compound & space group & case & functional & remark & result & measured \\
\hline
ordered Cd0.75Mg0.25S0.5Se0.5 & No. 156 & - & MACE-MPA-0 (machine-learned potential) & - & ΔHf -0.79 eV/atom & - \\
KLaSiS4 & No. 11 & under biaxial strain of +2.4% in the (001) plane & WC & - & theoretical VBM–CBM gap 2.60 eV & - \\
LuPtBi & P42/mmc & - & PET-OMAD-S (machine-learned potential) & - & mean atomic volume 24.7 A^3/atom & - \\
V3Sb2 & No. 166 & under biaxial strain of +1% in the (0001) plane & DFT-r2SCAN & - & (0001) out-of-plane strain -0.519 % & - \\
Al8BC5 & No. 166 & [0001] axis strained uniaxially by -0.8% & vdW-DF-C09 & doubtful & electronic DOS in a window of about ±0.4 eV centered on the Fermi energy 0.177 states/eV per atom & - \\
orthorhombic NaTaO3 & No. 62 & [001] axis strained uniaxially by +1% & DFT-PBE & - & strain energy per atom 0.668 meV/atom; tension-positive uniaxial stress 2.066 GPa & - \\
Ag2S & Fm-3m & - & MACE-MPA-0 (machine-learned potential) & - & mean atomic volume 20.3 A^3/atom & Ag2S (P21/c): volume 17.97 Å³/atom (diffraction) \\
ordered Ge0.5Si0.5O2 & No. 173 & under biaxial strain of -2% in the (0001) plane & DFT-PBE & - & theoretical lowest direct band-gap energy E_dir 4.320 eV & - \\
NaLiSn4O6 & P-3m1 & - & DFT-PBE & - & mean atomic volume 16.0 A^3/atom & - \\
HfGeSi2O8 & No. 156 & - & SCAN & doubtful: it includes the strain energy of another functional's geometry & ΔHf -2.75 eV/atom & - \\
ZnSiN2 & P3m1 & +2% uniaxial strain along [0001] & DFT-PBEsol & - & mean atomic volume 10.6 A^3/atom & - \\
Sr3HfZr2O9 & No. 123 & - & SevenNet-0 (machine-learned potential) & without LO-TO splitting & ω_max(Γ) 783 cm^-1 & - \\